Calculated properties

Crystal; Space group; System; Theory; Remark; Result; experiment
MgTiZn₆; P4/mmm; neutral antisite magnesium on the titanium sublattice, 32-atom cell, from the pure elements; DFT-r2SCAN; -; defect formation energy 0.65 eV; -
Au2N4TeSe; P1; -; r2SCAN+D3(BJ); -; bulk modulus 11 GPa; -
S₂Se₈Sn₃Ta₂; P3m1; -; r2SCAN+D3(BJ); -; density of states within about 0.4 eV of the Fermi level 0.300 states/eV per atom; -
La5NS4; I4/mmm; (100) surface, 8.1 Å film; WC; doubtful: it includes the strain energy of another functional's geometry; surface energy 1.08 J/m²; -
Ti3Se4; P63/m; W substituting for Ti, 1 in 12; rev-vdW-DF2; doubtful: it includes the strain energy of another functional's geometry; substitution energy 2.67 eV; -
NdO₂Rb; R3̄m; (112̄0) surface, 3.6 Å film; PBEsol+SOC; -; "largest spin moment on one atom 2.755 μB; largest orbital moment on one atom, in size 1.559 μB"; -
FeK₂NaO₃; Cmme; sulfur-on-oxygen substitution (next to 1 Fe), 1 in 12; PBEsol+DMFT; -; "largest lasting moment of a d shell in the paramagnet 4.653 μB; largest instantaneous moment of a d shell 4.685 μB"; -
Ta2NbSi2; P4/mbm; W substituting for Nb, 1 in 6; SOGGA; -; substitution energy 0.84 eV; -
AgMg₂Sc₃; P4/mmm; -; DFT (LDA); -; density of states within about 0.4 eV of the Fermi level 1.150 states/eV per atom; -
CaAl₂O₄ (monocalcium aluminate); P2₁/m; (010) surface, 5.7 Å film; HSEsol; -; calculated band gap 5.23 eV; -
CoIr₂Mo; I4/mmm; neutral hydrogen interstitial defect, 32-atom cell, from the pure elements; DFT (LDA); doubtful: it includes the strain energy of another functional's geometry; defect formation energy -0.35 eV; -
Ba2Sr2Pd; P4/mmm; neutral Sr vacancy (10-fold site), 30-atom cell; DFT-PBEsol; -; density of states within about 0.4 eV of the Fermi level 0.934 states/eV per atom; -
rocksalt zinc oxide; -; nitrogen-on-oxygen substitution, 12.5% N; DFT-PBEsol; -; "calculated widest gap near the Fermi level 0.513 eV; calculated gap between filled and empty levels 0.000 eV"; undoped ZnO (phase not stated): band gap = 3.35 eV (bulk literature value)
SrCO₃ (strontium carbonate); Ama2; -; DFT (LDA); doubtful: it includes the strain energy of another functional's geometry; energy of formation -2.51 eV per atom; SrCO3 (Pnma): formation enthalpy = -1233 kJ/mol (powder, 298.15 K, acid solution calorimetry)
TaNbPd; P4/nmm; (100) surface, 4.9 Å film; SCAN+rVV10; -; density of states within about 0.2 eV of the Fermi level 1.019 states/eV per atom; -
ordered Hf₀.₄Zr₀.₆C; C2/m; (100) surface, 4.7 Å film; DFT-HSE06; -; work function 3.65 eV; -
CrF₅K₂O; C2/c; neutral vacancy on the potassium sublattice, 36-atom cell; DFT-r2SCAN; -; "mean outward shift of the defect site's first shell of neighbours 0.084 Å; largest shift of a host atom 0.387 Å"; -
F₆KMn; R3̄m; -; DFT-PBEsol; -; largest spin moment on one atom 1.866 μB; -
In₆La₅Y; C2/m; neutral vacancy on the indium sublattice (next to 6 In, 7 La and 1 Y), 24-atom cell; DFT-HSE06; -; density of states within about 0.4 eV of the Fermi level 0.563 states/eV per atom; -
PbPd₇Sn₇; Pm; -; DFT-r2SCAN; -; calculated band gap 0.00 eV; -
AuTlS2; P4/mbm; Sn substituting for Tl, 1 in 8; SCAN+rVV10; doubtful: it includes the strain energy of another functional's geometry; substitution energy 1.10 eV; -
CoPt3Ni2; Cmmm; (010) surface, 11.4 Å film; DFT-PBEsol; -; "mean distance to the nearest neighbour 2.566 Å; distance between the film's outermost nuclei 9.434 Å; shortest distance between two atoms 2.546 Å"; -
Pt₃SSe₇Sn; P3m1; neutral vacancy on the selenium sublattice (site 4 of 7), 36-atom cell, from the pure elements; r2SCAN+D3(BJ); -; defect formation energy 2.06 eV; -
RhScTe; F4̄3m; palladium-on-rhodium substitution, 1 in 8; DFT-HSE06; doubtful: it includes the strain energy of another functional's geometry; substitution energy 1.34 eV; -
Sc8SnGe3N2; Amm2; -; DFT-HSE06; doubtful: it includes the strain energy of another functional's geometry; energy of mixing from Sc4Sn2N and Sc4Ge2N in the I4/mmm structure 12.31 meV/atom; -
BiFO₂Pb; P2₁/m; (010) surface, 7.7 Å film; HISS; -; ionization potential 5.97 eV; -
GeIr₂LaP; Cmme; lead-on-germanium substitution, 1 in 6; r2SCAN+rVV10+SOC; -; density of states within about 0.4 eV of the Fermi level 0.502 states/eV per atom; -
Pt7Ag5; Cm; -; DFT-r2SCAN; -; "lattice constant a 9.328 Å; lattice constant b 2.786 Å; lattice constant c 14.94 Å"; -
Ag₂CoNi₂Rh; P1; -; DFT-PBEsol; -; "density of states within about 0.4 eV of the Fermi level 1.186 states/eV per atom; spin polarisation near the Fermi level -52.02 %; largest spin moment on one atom 1.846 μB"; -
Ge₆Mg₅O₂₄Zn₇; P1; -; rigid-ion Morse (force field); -; volume 13.4 Å³ per atom; -
Mg2Pd2Ga3; C2/m; -; WC; doubtful: it includes the strain energy of another functional's geometry; energy of formation -0.54 eV per atom; -
GaNi₂Sc; Fm3̄m; (110) surface, 8.4 Å film; DFT-r2SCAN; -; work function 3.80 eV; -